Q: What does RPBE give for ordered In₀.₅Ga₀.₅Se₀.₂₅Te₀.₇₅ (Fmm2) (+1.5% equibiaxial strain in (100))?
A: The electron effective mass is 0.19 m0.

Q: What does DFT (PBE) give for ScInGaN₃ (scandium indium gallium nitride) (P3m1)?
A: The ΔHf is -0.7 eV per atom.

Task: estimate the BLYP result for B2 AuZn.
Answer: atomic volume 18 A^3/atom
Experiment gives AuZn (Pm-3m) a volume of 15.48 Å³/atom (diffraction).

Q: What does DFT-LDA give for TaSSe (P-6m2)?
A: The atomic volume is 20 A^3/atom.

Q: What does DFT-LDA give for CoPtPd₂Si₄ (cobalt platinum palladium silicide) (Pm)?
A: The density of states within about 0.2 eV of the Fermi energy is 0.278 states/eV per atom.

Q: What does PET-OMat-S (machine-learned potential) give for the Fe-Pt-Ni compound FePtNi₆ (P4/mmm)?
A: The ΔHf is -0.1 eV per atom.

Q: What does DFT (PBE) give for Ga₂NAs (R3m) (+0.75% [1-100] uniaxial strain)?
A: The unit-cell edge length a is 3.653 Å, the cell length c is 18.26 Å, the ρ is 5.420 g/cm^3, the mean nearest-neighbour distance is 2.117 Å, the minimum first-shell coordination distance d_min of Ga is 1.966 Å and the distance from gallium to the furthest atom in its first coordination sphere is 2.185 Å.

Task: estimate the MACE-MPA-0 (machine-learned potential) result for fluorite-type cobalt disilicide (-0.8% equibiaxial strain in (001)).
Answer: lowest optical phonon frequency at Γ (imaginary shown as negative) 307.0 cm-1

Q: What does MACE-MPA-0 (machine-learned potential) give for CoNi₃Si₈ (cobalt nickel silicide) (Pmmm) (+2.4% [001] uniaxial strain)?
A: The atomic volume is 13 A^3/atom.

Q: What does DFT (PBEsol) give for LuInGa₂O₆ (lutetium indium gallium oxide) (P-3m1) (-3% equibiaxial strain in (0001))?
A: The atomic volume is 11 A^3/atom.

Q: What does PET-OMat-S (machine-learned potential) give for HfSiC₂ (R3m) ([11-20]–[1-100] shear strain: +2.25%)?
A: The E_strain is 1.845 meV atom⁻¹ and the shear component of the stress tensor is 2.042 GPa.

Task: estimate the PBE+D3(BJ) result for As₃SbSe₃Te₃ (Pm).
Answer: lowest optical phonon frequency at Γ (imaginary shown as negative) 28.46 cm-1

Task: estimate the DFT (PBE) result for Ba4Nb2O9 (P-3m1) (remark: doubtful).
Answer: directionally averaged hole effective mass (harmonic mean) 2.200 m0

Task: estimate the AM05 result for ZrSnS4 (P-4m2) (remark: doubtful: it includes the strain energy of another functional's geometry).
Answer: ΔHf -0.8 eV per atom

Q: What does DFT (PBEsol) give for LuAsO₄ (lutetium orthoarsenate) (I4₁/amd)?
A: The ΔHf is -2.5 eV per atom.

Q: What does r2SCAN meta-GGA give for ordered Hf₀.₅Ti₀.₅O₂ (I4₁/amd)?
A: The ΔHf is -3.5 eV per atom.
As measured, HfTiO4 (orthorhombic alpha-PbO2 type, disordered, Pbcn) has a formation enthalpy of -2034 kJ/mol, or -3.513 eV/atom (powder, 298 K, oxide-melt solution calorimetry with tabulated oxide enthalpies).